First-principles data

## intermetallic Au<sub>6</sub>Ag (space group No. 123), substitutional Pt on the Au site (Pt<sub>Au</sub>) (12-fold site), 1 in 24
HSE06 hybrid DFT results
D(E) averaged from about 0.4 eV below to about 0.4 eV above E<sub>F</sub>: 0.226 states/eV per atom

## zircon-type lutetium orthovanadate (space group No. 141), substitutional Ni on the vanadium site (Ni<sub>V</sub>), 1 in 6
DFT (PBEsol) results
calculated maximum gap around the Fermi energy: 1.330 eV
calculated occupied-unoccupied gap: 0.402 eV
measured: undoped LuVO4 (I41/amd): band gap 3.79 eV (normal-incidence reflectance maximum)

## Y3Cu2Zn4 (space group C2/m), (001) surface, 15.1 Å film
DFT (PBEsol) results
work function Φ: 3.19 eV

## tantalum ruthenium silicide Ta<sub>2</sub>RuSi<sub>2</sub> (space group No. 12), neutral Ta vacancy (V<sub>Ta</sub>), 30-atom cell, from the pure elements
WC results
remark: doubtful: it includes the strain energy of another functional's geometry
E<sub>form</sub>: 2.87 eV

## MnVSb<sub>2</sub>O<sub>8</sub>(100) slab (space group No. 65), 9.7 Å film
HSE06 hybrid DFT results
D(E) averaged from about 0.2 eV below to about 0.2 eV above E<sub>F</sub>: 0.079 states/eV per atom
electron spin polarization in an energy window around E<sub>F</sub>: 99.98 %
maximum local spin moment: 3.480 μ_B

## intermetallic Ti<sub>6</sub>CoCu(100) slab (space group No. 139), 10.5 Å film
HSE06 hybrid DFT results
calculated VBM–CBM gap: 0.00 eV

## intermetallic MgFeRhPt (space group No. 216), neutral Mg vacancy (V<sub>Mg</sub>), 32-atom cell
DFT (PBEsol) results
average outward breathing displacement of the defect's nearest neighbours: -0.103 Å
maximum host-atom displacement: 0.107 Å

## sodium calcium tantalum nitride NaCa<sub>3</sub>Ta<sub>4</sub>N<sub>8</sub> (space group No. 166)
BEEF-vdW results
remark: doubtful: it includes the strain energy of another functional's geometry
excess enthalpy over a mechanical mixture of R-3m CaTaN<sub>2</sub> and R-3m NaTaN<sub>2</sub>: -5.147 meV atom⁻¹

## Mg2Cu3Ge (space group P63/mmc), Ni substituting for Cu, 1 in 18
HSE06 hybrid DFT results
remark: doubtful: it includes the strain energy of another functional's geometry
substitutional energy: -0.32 eV

## ilmenite-type ZnSnO3 (space group R-3)
HSE06 hybrid DFT results
a: 5.293 Å
c: 14.12 Å
mass per unit volume: 6.750 g/cm^3
mean NN distance: 2.033 Å
minimum nearest-neighbour distance: 2.033 Å
measured: a = 5.284, c = 14.091 Å (ilmenite, powder X-ray diffraction)

## scandium hafnium antimonide ScHfSb (space group No. 129), substitutional W on the Sc site (W<sub>Sc</sub>), 1 in 8
vdW-DF2 results
substitutional energy: 2.56 eV

## intermetallic Co<sub>4</sub>NiCu<sub>3</sub> (space group No. 166)
DFT-LDA results
D(E) averaged from about 0.4 eV below to about 0.4 eV above E<sub>F</sub>: 1.209 states/eV per atom
electron spin polarization in an energy window around E<sub>F</sub>: -63.47 %
maximum local spin moment: 1.535 μ_B

## gamma-TiAl (space group P4/mmm), Rh substituting for Ti, 6.25% Rh
r2SCAN meta-GGA results
a: 2.808 Å
c: 4.033 Å
mean dopant-site bond length (CN = 12): 2.791 Å
volume change per atom: -0.983 %

## BiSF (space group No. 156), two-dimensional (2D) nanosheet, 2 layers
r²SCAN+rVV10 results
calculated lowest direct bandgap: 1.413 eV

## Mg2NF (space group I41/amd)
WC results
V/N: 11.2 Å³ per atom
measured: volume 11.00 Å³/atom (diffraction)

## intermetallic Ir<sub>4</sub>Co<sub>5</sub>(110) slab (space group No. 139), 11.0 Å film
PBEsol+DMFT results
largest paramagnetic-state d-shell local moment at long times: 1.064 μ_B
largest instantaneous d-shell magnetic moment: 1.740 μ_B
m*/m<sub>band</sub>: 1.971